First-principles data

hybrid DFT (HSE06) gives Zr3AuZn2 (P4mm) a computed band gap of 0.0 eV. MS2 gives In4P2AsSb (P-42m) a computed band gap of 0.2 eV. DFT (r2SCAN) predicts that SrZn2GaSi (I4mm) has a computed band gap of 0.0 eV. evGW0@r2SCAN gives BaSr5SSe3Te2 (Cm) a computed band gap of 3.2 eV. hybrid DFT (HSE06) predicts that SnNa<sub>2</sub>GeCl<sub>6</sub> (R3) has a computed band gap of 4.8 eV. Experimentally, Cu2ZnGeS4 (I-4) has a band gap of 2.25 eV (single crystal, spectroscopic ellipsometry at room temperature). PBEsol+U predicts that kesterite copper zinc germanium sulfide (I-4) has a computed band gap of 1.1 eV. hybrid DFT (HSE06) gives AuAgS4 (P2/c) a computed band gap of 1.0 eV. SOGGA predicts that AgNa<sub>3</sub>Te (P6<sub>3</sub>/m) has a computed band gap of 0.0 eV. HISS gives SnPb<sub>4</sub>S<sub>4</sub>Se (R-3m) (-2% biaxial strain in the (0001) plane) a computed band gap of 0.3 eV. r2SCAN0 predicts that ordered CdS<sub>0.5</sub>Te<sub>0.5</sub> (P3m1) has a computed band gap of 1.8 eV. As measured, unstrained Sn (I41/amd) has a band gap of 0 eV (a metal, no gap). HSEsol gives white tin (tin) (+2.4% biaxial strain in the (100) plane) a computed band gap of 0.0 eV. hybrid DFT (HSE06) gives MoSiC2 (P3m1) a computed band gap of 0.0 eV. hybrid DFT (HSE06) gives In4S2Te3Se (P1) (+2% biaxial strain in the (010) plane) a computed band gap of 1.9 eV. DFT (PBEsol) gives ordered Mg<sub>0.25</sub>Cd<sub>0.75</sub>S (P3m1) a computed band gap of 1.4 eV. hybrid DFT (HSE06) gives LiAgSrGe<sub>2</sub> (I-4m2) (on the lattice of SrAgCuGe2) a computed band gap of 0.0 eV. Experimentally, unstrained MgTiO3 (geikielite, R-3) has a band gap of 3.7 eV. SOGGA predicts that magnesium titanate (Pnma) (on the lattice of MgSiO3) has a computed band gap of 2.5 eV. hybrid DFT (HSE06) gives Au<sub>2</sub>CdPd (F222) a computed band gap of 0.0 eV. HSEsol gives ordered InP<sub>0.75</sub>Sb<sub>0.25</sub> (R3m) (on the lattice of In4As3Sb) a computed band gap of 0.0 eV. hybrid DFT (HSE06) gives MgBaOPo (P6<sub>3</sub>mc) (+2% biaxial strain in the (0001) plane) a computed band gap of 2.6 eV. When unstrained SiO2 (amorphous, fused silica) is measured, the band gap is 9.0 eV (298 K). DFT (PBEsol) gives silica (P6<sub>3</sub>22) (+2.25% shear strain between [11-20] and [1-100]) a computed band gap of 5.5 eV. hybrid DFT (HSE06) predicts that tungsten(III) oxide (R-3c) has a computed band gap of 0.0 eV. hybrid DFT (HSE06) predicts that Lu<sub>3</sub>Si<sub>2</sub>N<sub>3</sub>O<sub>4</sub> (I-4m2) has a computed band gap of 3.1 eV. hybrid DFT (HSE06) gives KNaYScSe4 (P2/m) a computed band gap of 2.5 eV. In experiments on unstrained Ba3Y4O9 (R3), the band gap is 5.59 eV (powder, diffuse reflectance). GW (G0W0@HSE06) gives Ba3Y4O9 (R-3) (on the lattice of Ba3In4O9) a computed band gap of 5.6 eV. HISS predicts that SnZn<sub>2</sub>SrGe (I4mm) (on the lattice of SrZn2GaGe) has a computed band gap of 0.0 eV. hybrid DFT (HSE06) gives La2GaFeO6 (R-3) (remark: not the ground state) a computed band gap of 3.4 eV. hybrid DFT (HSE06) gives Al<sub>4</sub>N<sub>2</sub>PAs (Pmm2) a computed band gap of 0.0 eV. In experiments on AlSrSi (phase not stated), the band gap is 0 eV (a metal, no gap). HISS predicts that AlSrSi (Cmcm) has a computed band gap of 0.0 eV. In the lab, Al2GaN3 (alloy, P63mc) shows a band gap of 4.87 eV (film, optical transmittance and reflectance). hybrid DFT (HSE06) predicts that Al<sub>2</sub>GaN<sub>3</sub> (Imm2) (at 6 GPa) has a computed band gap of 4.6 eV. hybrid DFT (HSE06) predicts that Zn<sub>2</sub>PtSi (P6<sub>3</sub>/mmc) has a computed band gap of 0.0 eV. hybrid DFT (HSE06) predicts that Ni<sub>2</sub>LuLa<sub>2</sub> (Cmmm) has a computed band gap of 0.0 eV. SOGGA11-X gives Ga<sub>3</sub>AgP<sub>2</sub>Se<sub>2</sub> (P-4m2) a computed band gap of 3.5 eV.